Computed values

At the Tersoff (force field) level, SiO$_{2}$ (space group C2/c) (+1.6% biaxial strain in the (010) plane) shows a cell volume per atom of 16 A^3/atom. In the lab, unstrained SiO2 (C2/c) shows a volume of 17.22 Å³/atom (diffraction).

According to PET-OMat-S (machine-learned potential), CoNi$_{4}$Cu$_{5}$ (space group P-6m2) (-3% biaxial strain in the (0001) plane) has a cell volume per atom of 11 A^3/atom.

At the PET-OMAD-S (machine-learned potential) level, ordered WGe$_{0.5}$Si$_{1.5}$ (space group Cm) shows a cell volume per atom of 14 A^3/atom.

At the PBE level, IrPtSi2 (space group P21/m) (+1% biaxial strain in the (010) plane) shows a cell volume per atom of 15 A^3/atom.

At the r2SCAN level, ScZnAlO$_{4}$ (space group R3m) (-2.4% biaxial strain in the (0001) plane) shows a cell volume per atom of 10 A^3/atom.

At the PBEsol level, TaV$_{2}$NbSi$_{4}$ (space group Pmmm) (at 8 GPa) shows a cell volume per atom of 14 A^3/atom.

According to PBE, Cd$_{5}$HgS$_{2}$Se$_{4}$ (space group P3m1) has a cell volume per atom of 29 A^3/atom.

According to PBE, Hf$_{2}$Zr$_{2}$N$_{3}$ (space group R3m) (-2.25% biaxial strain in the (10-10) plane) has a cell volume per atom of 13 A^3/atom.

At the PBEsol level, Al2Ru (space group Fm-3m) shows a cell volume per atom of 16 A^3/atom.

According to MACE-MPA-0 (machine-learned potential), NiCuAl$_{2}$ (space group P4/mmm) (-2% biaxial strain in the (001) plane) has a cell volume per atom of 12 A^3/atom.

According to LDA, Pb2AlNbO6 (space group Pmm2) (+0.75% biaxial strain in the (001) plane) has a cell volume per atom of 12 A^3/atom.

According to LDA, MgCdHgSe$_{3}$ (space group P3m1) has a cell volume per atom of 27 A^3/atom.

At the PBE+D3(BJ) level, Zr$_{2}$Te$_{2}$SeS (space group P3m1) shows a cell volume per atom of 26 A^3/atom.

At the PBEsol level, ErTlSe$_{2}$ (space group R-3m) shows a cell volume per atom of 27 A^3/atom.

At the LDA level, ZnAl (space group Pm-3m) shows a cell volume per atom of 15 A^3/atom.

According to PBE, BaSrZr$_{2}$O$_{6}$ (space group Amm2) (+0.8% biaxial strain in the (100) plane) has a cell volume per atom of 15 A^3/atom.